First-principles data

HSE06@PBE run on zinc blende ZnS(110) surface, film thickness 17.1 Å finished: ionisation energy = 6.86 eV; vs expt.: ionisation energy = 7.5 eV ((110) face, photoemission)
PBEsol+D3(BJ) run on GaAlPSb (P3m1), (11-20) surface, 16.4 Å film finished: ionisation energy = 4.60 eV
LDA run on MgO(001) surface (Fm-3m), film thickness 8.4 Å finished: ionisation energy = 5.38 eV; vs expt.: MgO (Fm-3m): ionisation energy = 6.7 eV (MIES)
GGA-PBEsol run on Pt2Pd2Se4TeS3, nanosheet (remark: doubtful) finished: ionisation energy = 5.47 eV
HSE06@PBE run on MoSSe (Cm), sheet, 1 layer finished: ionisation energy = 5.71 eV
HSE run on GeCrTe3, nanosheet finished: ionisation energy = 5.14 eV
GGA-PBEsol run on HfSnO4 (P21/m), (001) surface, 13.6 Å film finished: ionisation energy = 6.80 eV
GGA-PBEsol run on GaAlO3(11-20) surface (R3c), film thickness 9.8 Å finished: ionisation energy = 7.11 eV
PBEsol+D3(BJ) run on BN, Ge incorporated on the N sublattice in a sheet, on 1 of 16 sublattice sites finished: ionisation energy = 5.25 eV
revTPSS run on rosiaite-type CaSb2O6(11-20) surface, film thickness 10.5 Å finished: ionisation energy = 7.22 eV
GGA-PBEsol run on BaCd2Sb2, (10-11) film, about 7 Å thick (on the ordered crystal's own axes) finished: ionisation energy = 3.78 eV
MS2 run on CdI2-type HfS2, nanosheet, 2 ML finished: ionisation energy = 6.61 eV